compound; symmetry; theory; volume [Å³ per atom]; lab value
B7Bi2N7Zn3; P3; r2SCAN; 22.0; -
orpiment (As2S3); P21/c; r2SCAN+rVV10; 23.6; volume 23.14 Å³/atom (diffraction)
MoTa5Te4; Cmmm; LDA; 21.1; -
F31Ge16H; P1; r2SCAN+D4; 15.6; -
GaSe2Sn3Te2Zr4; P21/m; r2SCAN; 22.5; -
B4C; Cm; r2SCAN; 7.2; -
Ba3Cl2Ga5KSe10; P1; r2SCAN+rVV10; 27.6; -
ordered Ba0.5Sr1.5InO3Cl; P-421m; r2SCAN+rVV10; 17.6; -